[r²SCAN] CaMn2Bi2 [P-3m1, No. 164] (remark: not the ground state): mean density of states in a window of roughly ±0.2 eV centred on EF = 0.328 states/eV per atom, spin polarisation in the vicinity of the Fermi level = -68.78 %, highest spin moment of any atom = 4.619 μ_B [measured: ordered moment 3.85 μB (for Mn, at 5 K, by neutron diffraction, on a powder)]
[r2SCAN+SOC] IrNiCuAl [F-43m, No. 216]: mean density of states in a window of roughly ±0.2 eV centred on EF = 0.449 states/eV per atom
[HSEsol] NbIr2 [I4/mmm]: mean density of states in a window of roughly ±0.2 eV centred on EF = 1.100 states/eV per atom, average electron speed at the Fermi level = 3.679 10⁵ m/s
[LDA] dicobalt boride (Co2B) [C2/m, No. 12]: mean density of states in a window of roughly ±0.2 eV centred on EF = 1.213 states/eV per atom, spin polarisation in the vicinity of the Fermi level = -53.85 %, highest spin moment of any atom = 0.974 μ_B [measured: Co2B (tetragonal CuAl2-type, I4/mcm): ordered moment 0.8 μB (for Co)]